Calculated properties

Crystal & Space group & Theory & Result & experimental value \\
\hline
BaAl4Se7 & Pc & PBEsol & volume 25.9 Å³/atom & volume 25.32 Å³/atom (93 K, diffraction) \\
calcium fluoride & Fm-3m & HSE06+D3 & static dielectric constant ε0 7.1 & static permittivity 6.47 \\
indium(III) arsenide & - & rev-vdW-DF2 & volume 29.0 Å³/atom & volume 27.79 Å³/atom (diffraction) \\
beta-K2SO4-type barium orthosilicate & - & PBE0 & heat of formation -3.12 eV per atom & formation enthalpy -2287.8 kJ/mol (298 K) \\